Computed values

HSE run on ordered Sc0.25Ga0.25Al0.5N [C2/m] finished: calculated band gap = 3.09 eV
HSEsol run on hafnium tungsten silicide (Hf6WSi) [Pm-3] finished: calculated band gap = 0.00 eV
LAK run on lead tin selenide (Pb3SnSe4) [C2/m], external pressure of 1 GPa finished: calculated band gap = 0.56 eV
HSE06+D3 run on C4H12F4O2Te2Sn2 [P-1] finished: calculated band gap = 4.30 eV
r2SCANh run on hexagonal CdTe, under +1.5% shear between [0001] and [11-20] finished: calculated band gap = 1.68 eV [measured: CdTe (P63mc): band gap = 1.47 eV (film, UV-Vis absorption)]
WC run on K2NiF4-type Ca2GeO4, (100) biaxial strain, ε = +0.75% finished: calculated band gap = 3.17 eV
rVV10 run on hafnium palladium bismuth antimonide (Hf4Pd4BiSb3) [Fmm2], using the Hf4Ni4BiSb3 cell parameters finished: calculated band gap = 0.00 eV
LAK run on Li2SnGeS4 [Cm], -0.5% biaxial strain in the (100) plane finished: calculated band gap = 2.48 eV
HSE run on Sr2GeO2Se2 [C2/m] finished: calculated band gap = 2.55 eV
r²SCAN run on titanium tungsten oxide (TiWO5) [Amm2], (010) biaxial strain, ε = -1% finished: calculated band gap = 0.00 eV
HSE run on RbKBa2P2 [P-4m2] finished: calculated band gap = 1.61 eV
WC run on YCoAlGa [Cmc21] finished: calculated band gap = 0.00 eV
r²SCAN run on ordered Sc0.5Ga2.5BN4 [P3m1] finished: calculated band gap = 2.27 eV
DFT-LDA run on Bi2SSe2 [R3m] finished: calculated band gap = 0.25 eV
HSE run on hexagonal Gd2O3, under +1.8% shear between [11-20] and [1-100] (remark: doubtful: the k-points may have missed a band edge, or a crossing of bands) finished: calculated band gap = 5.50 eV [measured: unstrained Gd2O3 (Ia-3): band gap = 5.3 eV (approximate)]
evGW0@PBEsol run on BaCdAsF [P4/nmm], -1.5% uniaxial strain along [001] finished: calculated band gap = 1.56 eV
HISS run on Pt8Li [I4/mmm], on the lattice of Pt8Cu finished: calculated band gap = 0.00 eV
optB88-vdW run on Pb3BeS4 [P4/mmm] finished: calculated band gap = 0.30 eV
HSE run on lanthanum yttrium oxide (La7YO12) [Pm], external pressure of 3 GPa finished: calculated band gap = 3.69 eV
HSE run on GaInNSb [P3m1], external pressure of 3 GPa finished: calculated band gap = 0.00 eV
GGA-PBEsol run on Cs2SnO2 [P-1] finished: calculated band gap = 1.47 eV
HSE run on ordered In0.2Al0.8Sb [Imm2] finished: calculated band gap = 1.63 eV
HISS run on C12H14Cl2N2O8 [P-1], external pressure of 3 GPa finished: calculated band gap = 5.20 eV
HSE run on Pb2GeO4 [P21/c] finished: calculated band gap = 3.82 eV